DFT results

formula, symmetry, theory, result, experimental value
Mg14ZnNiO16, Pmmm, HSE06 hybrid DFT, electronic dielectric constant 3.18; n 1.78; refractive index anisotropy (Δn) 0.017; sub-gap reflectivity R 0.079; electronic part of the polarisability (αel) 30.0 Å³ per formula unit, -
rhombohedral LaAlO₃, R3̄c, r2SCAN meta-GGA, electronic dielectric constant 4.40; ionic dielectric constant 22.5; n 2.10; refractive index anisotropy (Δn) 0.012; sub-gap reflectivity R 0.126; electronic part of the polarisability (αel) 6.91 Å³ per formula unit, "electronic permittivity 4.51 (perovskite, single crystal, FTIR reflectivity with factorized TO-LO fit), refractive index 2 (single crystal, at 611 nm)"
CaPd₃Ti₄O₁₂, Im3̄, HSE06 hybrid DFT, electronic dielectric constant 6.69; n 2.59; refractive index anisotropy (Δn) 0.000; sub-gap reflectivity R 0.196; electronic part of the polarisability (αel) 32.9 Å³ per formula unit, -
cubic ZrV₂O₇, Pa3̄, HSE06 hybrid DFT, electronic dielectric constant 3.55; n 1.88; refractive index anisotropy (Δn) 0.000; sub-gap reflectivity R 0.094; electronic part of the polarisability (αel) 19.4 Å³ per formula unit, -